BaCu2ZrSe4 in P2/c | r²SCAN | cell volume per atom: 28.1 Å³ per atom
rhombohedral Y2GeCl2 in R-3m | r²SCAN+rVV10 | cell volume per atom: 26.3 Å³ per atom
kotoite-type magnesium orthoborate | PBE0 | cell volume per atom: 9.3 Å³ per atom; vs lab value: volume = 9.29 Å³/atom (diffraction)
KMnTe2 in I-4m2 | r²SCAN+rVV10 | cell volume per atom: 32.7 Å³ per atom
orthorhombic BaCu2S2 | HSEsol | cell volume per atom: 18.8 Å³ per atom; vs lab value: volume = 19.67 Å³/atom (diffraction)
monoclinic CoMnVO5 in C2/c | r²SCAN+U | cell volume per atom: 12.0 Å³ per atom
tetragonal LuMnGe in P4/nmm | r²SCAN | cell volume per atom: 18.8 Å³ per atom
tetragonal Nb3Si in I-4, spin-restricted | r²SCAN | cell volume per atom: 17.0 Å³ per atom; vs lab value: Nb3Si (Pm-3m): volume = 18.79 Å³/atom (diffraction)
HfZrO4 in I41md | r²SCANh | cell volume per atom: 12.6 Å³ per atom
Mg4Pd in P4/nbm | GGA-PBE | cell volume per atom: 21.8 Å³ per atom
orthorhombic KNbV2O8 in Pmn21, spin-restricted | r²SCAN+rVV10 | cell volume per atom: 13.8 Å³ per atom
TiV2B2 in Pmc21 | r²SCAN | cell volume per atom: 10.4 Å³ per atom